How well do first-principles methods describe SrBi2O6 (P-31m)?

Lattice constant c
- experiment: 5.34 Å (diffraction)
- calculated, r2SCAN0: 5.347 Å
- calculated, BEEF-vdW: 5.46 Å
- calculated, HSE06: 5.393 Å
- calculated, BLYP: 5.486 Å
- calculated, PBE0: 5.391 Å
- calculated, LDA: 5.223 Å
- calculated, LAK: 5.34 Å
- calculated, HSE06+D3: 5.258 Å
- calculated, r2SCANh: 5.359 Å
- calculated, r2SCAN: 5.366 Å
- calculated, PBE: 5.439 Å
- calculated, rev-vdW-DF2: 5.336 Å
- calculated, PBEsol: 5.345 Å
- calculated, HSEsol: 5.32 Å

Lattice constant a
- experiment: 5.541 Å (diffraction)
- calculated, PBE: 5.638 Å
- calculated, optB88-vdW: 5.644 Å
- calculated, revPBE: 5.671 Å
- calculated, r2SCAN+rVV10: 5.56 Å
- calculated, BEEF-vdW: 5.674 Å
- calculated, r2SCAN+D4: 5.563 Å
- calculated, PBEsol: 5.576 Å
- calculated, LDA: 5.531 Å
- calculated, AM05: 5.577 Å
- calculated, r2SCAN: 5.574 Å
- calculated, PBE0: 5.54 Å
- calculated, HSE06: 5.541 Å
- calculated, B3LYP: 5.614 Å
- calculated, vdW-DF2: 5.778 Å

Volume
- experiment: 15.77 Å³/atom (diffraction)
- calculated, PBE0: 15.92 Å³/atom
- calculated, BEEF-vdW: 16.91 Å³/atom
- calculated, MS2: 16.05 Å³/atom
- calculated, r2SCAN: 16.04 Å³/atom
- calculated, PBE: 16.64 Å³/atom
- calculated, SevenNet-0+D3(BJ) (machine-learned potential): 16.18 Å³/atom
- calculated, r2SCAN+rVV10: 15.78 Å³/atom
- calculated, SG4: 16.1 Å³/atom
- calculated, vdW-DF3-opt2: 16.14 Å³/atom
- calculated, r2SCAN+D4: 15.84 Å³/atom
- calculated, HSE06: 15.93 Å³/atom
- calculated, HSEsol: 15.5 Å³/atom
- calculated, LDA: 15.38 Å³/atom
- calculated, BLYP+D4: 16.18 Å³/atom

Band gap
- experiment: 1.93 eV (optical gap, diffuse reflectance)
- experiment: 2.0 eV (optical gap, diffuse reflectance)
- calculated, GW (G₀W₀@r2SCAN): 3.10 eV
- calculated, HSE06: 2.77 eV
- calculated, PBE0: 3.48 eV
- calculated, MVS: 2.31 eV
- calculated, mBJ: 2.55 eV
- calculated, HSE06, corrected for spin-orbit coupling: 2.96 eV
- calculated, HSE06+D3: 3.01 eV
- calculated, PBEsol: 1.26 eV
- calculated, LDA: 1.22 eV
- calculated, QSGW: 4.33 eV
- calculated, vdW-DF3-opt2: 1.13 eV
- calculated, GW (G₀W₀@PBEsol): 2.54 eV
- calculated, r2SCAN: 1.77 eV
- calculated, SCAN0: 3.68 eV